DFT results

Formula & Symmetry & Case & Theory & Average volume per atom [Å³ per atom] & measured \\
\hline
trigonal LaAlSn2 & P-3m1, trigonal & - & PBEsol & 27.3 & - \\
rhombohedral Au3Cu2Sn & R32, rhombohedral & - & r²SCAN & 18.2 & - \\
rhombohedral Au3Ag2Sn & R32, rhombohedral & - & optB86b-vdW & 18.2 & - \\
monoclinic SnTaNbO6 & Cm, monoclinic & under biaxial strain of -0.5% in the (001) plane & HSE06 & 15.0 & - \\
rhombohedral ZrTi2Se6 & R-3, rhombohedral & under biaxial strain of +1.5% in the (0001) plane & HSE06+D3(BJ) & 22.0 & - \\
LiAgO2 & C2/m & - & r²SCAN & 10.8 & - \\
rhombohedral ordered In0.6Ga0.4As0.8Sb0.2 & R3m, rhombohedral & under biaxial strain of -1% in the (0001) plane & MACE-MPA-0 (machine-learned potential) & 28.3 & - \\
chalcopyrite AgAlTe2 & - & uniaxial strain ∥ [110]: -0.8% & PET-OMAD-S (machine-learned potential) & 29.9 & unstrained AgAlTe2 (I-42d): volume 29.31 Å³/atom (diffraction) \\
orthorhombic ordered Al0.75Ga0.25P0.5As0.5 & Amm2, orthorhombic & uniaxial strain ∥ [100]: +1.6% & r2SCAN-L & 21.7 & - \\
cubic SrLaAgIn & F-43m, cubic & - & r²SCAN & 30.4 & - \\
hexagonal YScAl6 & P-6m2, hexagonal & - & r²SCAN & 18.5 & - \\
tetragonal LaY2Ga & P4/mmm, tetragonal & - & LDA & 26.1 & - \\
tetragonal CsBeP & P4/nmm, tetragonal & - & r²SCAN & 24.8 & - \\
Ta2Mo2CN & Imm2 & - & PET-OMat-S (machine-learned potential) & 13.1 & - \\
rhombohedral Zr2SnN & R-3m, rhombohedral & - & HSE06 & 17.3 & - \\
cubic La3AlO & Pm-3m, cubic & - & r2SCAN+D3(BJ) & 25.2 & - \\
monoclinic BaSr5SSe3Te2 & Cm, monoclinic & uniaxial strain ∥ [100]: -0.8% & PBEsol & 32.0 & - \\
tetragonal Ca5Mg & P4/mmm, tetragonal & - & PET-OMat-S (machine-learned potential) & 38.7 & - \\
tetragonal ordered In0.5Al0.25Ga0.25Se & I-42m, tetragonal & - & r²SCAN & 25.7 & - \\
cubic CaCdAl4 & F-43m, cubic & - & mBEEF & 20.4 & - \\
rhombohedral Sc2SeTe2 & R-3m, rhombohedral & - & optPBE-vdW & 28.4 & - \\
rhombohedral ordered PbSe0.8Te0.2 & R-3m, rhombohedral & external pressure of 4 GPa & r²SCAN & 28.4 & - \\
KTaAs2 & I-42d & - & vdW-DF2 & 35.7 & - \\
monoclinic Y6In2GaP3 & C2/m, monoclinic & - & r2SCAN+SOC & 25.7 & - \\
rhombohedral TaZrCrMo3 & R3m, rhombohedral & - & r²SCAN & 16.8 & - \\
Ge3SiO8 & Pmmm & - & PET-OMat-S (machine-learned potential) & 9.3 & - \\
LaGaAl3 & Fmm2 & - & PBEsol & 20.3 & - \\
trigonal ordered Cd0.75Hg0.25Se0.5Te0.5 & P3m1, trigonal & - & HSE06 & 32.2 & - \\
monoclinic Sn2Sb2Te5 & Cm, monoclinic & - & B1WC & 32.0 & - \\
monoclinic Li2CdThTe4 & P2/m, monoclinic & - & PBEsol & 27.8 & - \\
YZrP2 & C2/m & - & BEEF-vdW & 20.4 & - \\
tetragonal BiAg2GaS4 & I-4, tetragonal & - & r2SCAN+D3(BJ)-ATM & 24.4 & - \\